Formula, Space group, Case, Theory, Result, expt.
CeLaFe4, F-43m, -, PET-OMat-S (machine-learned potential), lowest optical phonon at the zone centre (negative if imaginary) 102.1 cm⁻¹, -
ordered AlP0.5As0.25Sb0.25, Cm, -, r2SCAN, lowest optical phonon at the zone centre (negative if imaginary) 73.58 cm⁻¹, -
Ba3P, P63/mcm, -, MACE-MPA-0 (machine-learned potential), lowest optical phonon at the zone centre (negative if imaginary) 32.66 cm⁻¹, -
ordered Hf0.4Zr0.6N, I4/mmm, -, PET-OMat-S (machine-learned potential), lowest optical phonon at the zone centre (negative if imaginary) 95.96 cm⁻¹, -
ordered GaAs0.875P0.125, P3m1, -, r2SCAN, lowest optical phonon at the zone centre (negative if imaginary) 32.27 cm⁻¹, -
2H-CuAlO2, P63/mmc, +2.4% biaxial strain in the (0001) plane, r2SCAN, lowest optical phonon at the zone centre (negative if imaginary) 75.48 cm⁻¹; mean electronic relative permittivity 5.109, "unstrained CuAlO2 (R-3m): electronic permittivity 5.1 (single crystal, in the basal plane, fit to refractive-index dispersion from interference fringes)"
WCoNiSi6, P3m1, -, MACE-MPA-0 (machine-learned potential), lowest optical phonon at the zone centre (negative if imaginary) 80.66 cm⁻¹, -
kalsilite KAlSiO4, P31c, -3% biaxial strain in the (0001) plane, PBEsol, lowest optical phonon at the zone centre (negative if imaginary) 41.12 cm⁻¹; mean electronic relative permittivity 2.532; long-wavelength refractive index (mean over directions) 1.591; birefringence (extraordinary less ordinary index) 0.007, "unstrained KAlSiO4 (kaliophilite): refractive index 1.532 (at 589 nm, single tabulated index); unstrained KAlSiO4 (kalsilite, P63): size of the birefringence 0.005 (at 589 nm)"
wurtzite GaN, P63mc, -, PBEsol, lowest optical phonon at the zone centre (negative if imaginary) 136.6 cm⁻¹; mean electronic relative permittivity 5.909; long-wavelength refractive index (mean over directions) 2.431, "electronic permittivity 5.35 (hexagonal, 298 K), refractive index 2.4 (wurtzite, at 555 nm, 300 K)"
TiMoC, P3m1, -, SevenNet-l3i5 (machine-learned potential), lowest optical phonon at the zone centre (negative if imaginary) 215.1 cm⁻¹, -
ordered InP0.25Sb0.75, P-4m2, -, WC, lowest optical phonon at the zone centre (negative if imaginary) 33.71 cm⁻¹, -
TiMoS5, Pm, -, PET-OMAD-S (machine-learned potential), lowest optical phonon at the zone centre (negative if imaginary) -38.21 cm⁻¹, -